Computed values

CdZn2Se3 [P3m1], Ga substituting for Cd (site 2 of 2), 1 in 6
functional: r2SCAN
a-axis lattice constant: 4.084 Å
lattice constant c: 20.45 Å
mean distance between the dopant and its 4 nearest neighbours: 2.547 Å
atomic volume change ΔΩ/Ω_0: -0.281 %

Cd2SSe(11-20) [P3m1, no. 156], 4.2 Å thick film
functional: PBE+D3(BJ)
ionisation energy: 5.97 eV

GaP(110), 5.8 Å thick film
functional: PBE+SOC
conduction band minimum below the vacuum level: 5.01 eV
experiment: electron affinity 3.74 eV ((110) face, photoemission ionisation energy less the band gap)

Mg3Zn2O5 [R-3m], P substituting for O (site 3 of 3), 1 in 20
functional: SevenNet-l3i5 (machine-learned potential)
ΔE_sub: 5.53 eV